Calculated properties

CdZn3O4 (P-4m2) by PBE → lattice constant a 3.346 Å, lattice constant c 9.604 Å, density 5.754 g/cm³, mean distance to the nearest neighbour 2.036 Å
Sc4YAl2N7 (R3m, rhombohedral), at p = 16 GPa by PBE → lattice constant a 3.087 Å, lattice constant c 52.69 Å, density 4.819 g/cm³, mean distance to the nearest neighbour 2.159 Å, shortest distance from Al to its first shell of neighbours 2.091 Å, longest distance from Al to its first shell of neighbours 2.094 Å
A15 Mo3Pt, +1% equibiaxial strain in (111) by PBE → lattice constant a 5.020 Å, density 12.69 g/cm³, mean distance to the nearest neighbour 2.583 Å, shortest distance from Pt to its first shell of neighbours 2.802 Å, longest distance from Pt to its first shell of neighbours 2.811 Å, strain normal to the (111) plane -1.394 %; vs measured: unstrained Mo3Pt (A15, Pm-3n): a = 4.989 Å
TaAs (I41md) by PBE → lattice constant a 3.465 Å, lattice constant c 11.75 Å, density 12.05 g/cm³, mean distance to the nearest neighbour 2.624 Å; vs measured: a = 3.431, c = 11.625 Å
CoRh (P4/mmm, tetragonal) by PBE → lattice constant a 2.659 Å, lattice constant c 10.71 Å, density 10.64 g/cm³, mean distance to the nearest neighbour 2.548 Å, shortest distance from Rh to its first shell of neighbours 2.614 Å, longest distance from Rh to its first shell of neighbours 2.705 Å
HoMn4As12 (Im-3, cubic) by PBE → lattice constant a 8.465 Å
MgSnPbBr6 (P312, trigonal), at p = 2 GPa by PBEsol → lattice constant a 7.027 Å, lattice constant c 6.208 Å, density 5.190 g/cm³, mean distance to the nearest neighbour 2.710 Å, shortest distance from Pb to its first shell of neighbours 2.963 Å, longest distance from Pb to its first shell of neighbours 2.963 Å
V2CuGe4 (Cmcm, orthorhombic) by PBE → lattice constant a 3.607 Å, lattice constant b 31.39 Å, lattice constant c 3.658 Å